Calculated properties

layered perovskite Sr2Nb2O7 (space group Cmc21, No. 36) (uniaxial strain ε = -1.6% along [001]) was studied in PBEsol, where its volume equals 13.6 Å³/atom. In experiments on unstrained Sr2Nb2O7 (Cmc21), the volume is 13.58 Å³/atom (diffraction).
Sc2HfNiCu2Al3 (space group Amm2) (+2.4% biaxial strain in the (001) plane) was studied in r²SCAN, where its volume equals 16.6 Å³/atom.
Within HSE06, LuPd3B (space group Pm-3m, No. 221) is found to have a volume of 15.5 Å³/atom. When it is measured, the volume is 13.68 Å³/atom (diffraction).
ScPt2Ga7 (space group I4/mmm, No. 139) (-1.2% (110) biaxial strain) was studied in SevenNet-0 (machine-learned potential), where its volume equals 17.8 Å³/atom.
Within PBEsol, Ti4Co2AgIn4 (space group P2/m, No. 10) (+2.4% (001) biaxial strain) is found to have a volume of 17.6 Å³/atom.
Within r²SCAN, NiCu6 (space group R-3m, No. 166) is found to have a volume of 11.3 Å³/atom.
InAl2N2P (space group P3m1) was studied in PET-OMAD-S (machine-learned potential), where its volume equals 15.2 Å³/atom.
Within GFN1-xTB (tight binding), Pb5STe2Se2 (space group Imm2) (+0.5% uniaxial strain along [010]) is found to have a volume of 27.3 Å³/atom.
Cu5Zn4In (space group P4/mmm, No. 123) was studied in HSE06, where its volume equals 13.8 Å³/atom.
Within rVV10, MgMoO4 (space group C2/c, No. 15) is found to have a volume of 12.1 Å³/atom. In experiments on MgMoO4 (C2/m), the volume is 13.23 Å³/atom (293 K, diffraction).
Co4Ni3Cu (space group P2/m, No. 10) (uniaxial strain ε = +2% along [010]) was studied in SevenNet-l3i5 (machine-learned potential), where its volume equals 11.1 Å³/atom.
Within r²SCAN, Cs2TaOI5 (space group I4mm, No. 107) is found to have a volume of 43.6 Å³/atom.